Calculated properties

## NaReGe₄ in I4/mcm, tetragonal
r2SCAN meta-GGA results
volume: 21 Å³/atom

## KCr₃O₈ in C2/m, monoclinic
r2SCAN meta-GGA results
volume: 15 Å³/atom
experimental value: volume 14.85 Å³/atom (diffraction)

## BaIn₂Se₄ in Cccm, orthorhombic
r2SCAN meta-GGA results
heat of formation: -1.3 eV/atom

## CeFeRh₆ in P4/mmm, tetragonal
r2SCAN meta-GGA results
highest magnetic moment on any atom: 3.43 Bohr magnetons
saturation magnetisation μ_0M_s: 0.00 T
magnitude of the spin polarization at the Fermi level: 0.0 %
magnetic energy difference ΔE = E_other − EFM (lowest-energy other order): -41 meV per magnetic atom

## ScB₂C₂ in Pbam, orthorhombic
r2SCAN meta-GGA results
volume: 9 Å³/atom

## MoGaSb in P4/nmm, tetragonal
r2SCAN meta-GGA results
G: 109 GPa
tensile modulus: 264 GPa

## CrFeB₃ in Cmcm, orthorhombic
r2SCAN meta-GGA results
density: 5.94 g cm⁻³
decomposition energy ΔEd (compound minus competing phases): 9 meV/atom
E_coh: 5.65 eV/atom
DOS at the Fermi level: 0.30 per eV per atom

## V₂F₇ in P2/c, monoclinic
r2SCAN+D4 results
density: 3.29 g cm⁻³

## Ba₃MnS₅ in P6₃/m, hexagonal
r2SCAN+rVV10 results
magnetic moment: 0.0 μB per atom

## Li₂CaCo₂N₂ in Cmmm, orthorhombic, transition: Néel
r2SCAN linear response results
Weiss constant θ from linear-response Jij: -752 K

## NaTiF₄ in P2₁/c, monoclinic
r2SCAN+U results
volume: 13 Å³/atom
experimental value: NaTiF4 (Pbcn): volume 13.21 Å³/atom (diffraction)

## CsAuBiAs in Cmc2₁, orthorhombic
r2SCAN+rVV10 results
heat of formation: -0.3 eV/atom